vdW-DF2 gives the (110) surface of Tl2Pd3Se4 (space group Fmmm) (10.8 Å film) (remark: doubtful: it includes the strain energy of another functional's geometry) a surface energy of 0.61 J/m².
GGA-PBEsol predicts that an In dopant on a Pt site in L10 CoPt (1 in 16) has a mean density of states in a window of roughly ±0.4 eV centred on EF of 1.184 states/eV per atom, a spin polarization around the Fermi energy of -57.19 %, a net μ_spin per cell of 34.27 Bohr magnetons and a maximum atom-resolved spin moment of 1.848 Bohr magnetons.
BEEF-vdW gives a (100)-oriented Hf3Si2 surface (space group P4/mbm, No. 127) (14.0 Å film) an E_vac − EF of 4.06 eV.
r²SCAN gives Rb2VCl5Br (space group I4mm) (remark: doubtful: the run may have ended in a false, metastable or unconverged electronic or spin state) a mean density of states in a window of roughly ±0.4 eV centred on EF of 0.328 states/eV per atom and a maximum atom-resolved spin moment of 1.062 Bohr magnetons.
GGA-PBEsol gives a Zn dopant on a Si site (site 3 of 3) in Y2Ir3Si5 (space group C2/c, No. 15) (1 in 20) a mean density of states in a window of roughly ±0.4 eV centred on EF of 0.325 states/eV per atom.
PET-OMAD-S (machine-learned potential) predicts that Au2CuAgGe8P8 (space group P2, No. 3) has an average volume per atom of 18.5 Å³ per atom.
HSE gives ordered Ga0.2Al0.8As0.2Sb0.8 (space group Imm2, No. 44) a lattice parameter a of 4.297 Å, a unit-cell parameter b of 21.47 Å, a lattice parameter c of 6.058 Å, a crystallographic density Dx of 4.394 g/cm3, an average nearest-neighbour interatomic distance of 2.589 Å and a separation of the closest pair of atoms of 2.475 Å.
In experiments on Ca3SiO (Pnma), the volume is 20.98 Å³/atom (diffraction). GGA-PBEsol gives Ca3SiO (space group Imma, No. 74) an average volume per atom of 20.3 Å³ per atom.
r²SCAN predicts that a (010)-oriented V4W5 surface (space group C2/m, No. 12) (6.5 Å film) has a surface energy of 3.34 J/m².
DFT-LDA gives MgPd2Ag (space group P4/mmm, No. 123) (remark: doubtful: the average over energy may be far from the value at the Fermi level itself, and can even change the other way) a mean density of states in a window of roughly ±0.4 eV centred on EF of 0.375 states/eV per atom.
GGA-PBEsol gives a neutral vacancy on the Y sublattice (next to 3 P and 3 S) in Y8P3S4 (space group C2/m, No. 12) (30-atom cell) a mean density of states in a window of roughly ±0.4 eV centred on EF of 0.341 states/eV per atom.
r²SCAN predicts that Ag substituting for Pt in ThPt4Ge12 (space group Im-3) (1 in 8) has a mean density of states in a window of roughly ±0.4 eV centred on EF of 0.398 states/eV per atom.
Measurements on MnFeNiGa (F-43m) find a = 5.799 Å (powder X-ray diffraction). GGA-PBEsol predicts that MnFeNiGa (space group F-43m) has a lattice parameter a of 5.667 Å, a crystallographic density Dx of 8.728 g/cm3, an average nearest-neighbour interatomic distance of 2.454 Å and a mean Fe–neighbor distance (8 nearest neighbors) of 2.454 Å.
HSE gives a Nb dopant on a Sc site (next to 7 Ga) in Sc4PdGa3 (space group Pmm2, No. 25) (1 in 16) an energy of substitution of 1.08 eV.
HSE predicts that a (010)-oriented ordered Rb0.6Li0.4I surface (space group Immm, No. 71) (6.1 Å film) has a theoretical band gap Eg of 4.47 eV.
GGA-PBEsol predicts that a (100)-oriented YNiZnSi2 surface (space group I-4m2, No. 119) (5.9 Å film) has an E_vac − EF of 4.37 eV.